Calculated properties

Task: estimate the PBE result for CdSe (space group Fm-3m) (+2.4% uniaxial strain along [111]).
Answer: volume per atom 23.9 Å3/atom
When unstrained CdSe (P63mc) is measured, the volume is 28.05 Å³/atom (diffraction).

Q: What does MEAM (force field) give for B19′ NiTi ((010) in-plane biaxial strain of -1.5%) (remark: doubtful: it relaxed to a cell whose proportions differ from the given one's by over 8%)?
A: The volume per atom is 13.8 Å3/atom.
Experiment gives unstrained NiTi (P21/m) a volume of 13.69 Å³/atom (diffraction).